DFT results

1. rhombohedral Sb: HSE V/N 31.2 Å3/atom; vs observed: volume = 30.20 Å³/atom (diffraction)
2. Li2SiS3 (space group #9): GGA-PBEsol bulk modulus K 38 GPa